Simulation summary

Within optB88-vdW, a (100) film of Na4InBr5 (about 14 Å thick ({310} on the underlying cubic axes), with Ag for the outermost Na) is found to have an IP of 4.85 eV.
Experiment gives MgO (Fm-3m) an ionisation energy of 9.1 eV (UPS). Within GGA-PBEsol, a (11-20) slab of MgO (magnesium oxide) in P6_3mc (6.5 Å film) is found to have an IP of 5.65 eV.
Within GGA-PBEsol, a MoHfO4(110) slab in I4_1/amd (3.5 Å film) is found to have an IP of 3.38 eV.
Within r²SCAN, the (100) surface of TaNb2O6 in P42/mnm (9.8 Å film) is found to have an IP of 5.16 eV.
Within MS0, a Cd2MgSe3(10-10) slab in P-3m1 (10.3 Å film) (remark: doubtful: this method may have relaxed the cell to another structure than the given one) is found to have an IP of 5.15 eV.
Experimentally, ZrSe2 (P-3m1) has an ionisation energy of 6.12 eV (single crystal, (001) face, photoemission). Within r2SCAN+D3(BJ), a 2D sheet of ZrSe2 (zirconium diselenide) in R-3m (1 layer) is found to have an IP of 5.98 eV.
Within DFT-LDA, the (100) surface of SrTeF6 in C2/m (8.9 Å film) is found to have an IP of 7.79 eV.
Within r2SCAN+D3(BJ), a 2D sheet of CaOCl in C2/m (1 layer) is found to have an IP of 7.70 eV.
Within r2SCAN+D3(BJ)-ATM, a Zn4CdS3Te2(010) slab in Imm2 (8.1 Å film) is found to have an IP of 5.06 eV.
Within SG4, an AlB3As4(11-20) slab in R3m (3.5 Å film) is found to have an IP of 5.40 eV.
Within HSEsol, a sheet of ZrTi2Sn2Se10 is found to have an IP of 6.21 eV.
Within r²SCAN, a MnRbCs2O4(100) slab in Imm2 (12.5 Å film) is found to have an IP of 3.17 eV.